Computed values

RbLi2SbBr6 (No. 148), +1.6% (0001) biaxial strain; HSE06 hybrid DFT; relative change in the (0001) interplanar spacing: -1.075 %
Bi2Te2Se (P21/m); r2SCAN meta-GGA (remark: without LO-TO splitting); highest-frequency Γ mode without LO–TO splitting: 162 cm⁻¹ [experimental value: Bi2Te2Se (R-3m): highest zone-centre phonon = 154.7 cm⁻¹ (4 K, Raman scattering)]
CaNbP (P4/nmm); HSE06 hybrid DFT; calculated bandgap energy: 0.00 eV
TaNb2Au6 (No. 166), under 2 GPa pressure; r2SCAN meta-GGA (remark: without LO-TO splitting); highest-frequency Γ mode without LO–TO splitting: 188 cm⁻¹
ordered In0.25Ga0.25Al0.5N (No. 111); r2SCAN meta-GGA; average volume per atom: 11.8 Å3/atom
ordered CuIn0.75Ga0.25O2 (No. 164); PET-MAD-S 1.6 (machine-learned potential); bulk modulus B: 144 GPa
SrZn3In (No. 107); r2SCAN meta-GGA; bulk modulus B: 52 GPa
CoPt3 (No. 221), -3% (001) biaxial strain; r2SCAN meta-GGA (remark: without LO-TO splitting); highest-frequency Γ mode without LO–TO splitting: 218 cm⁻¹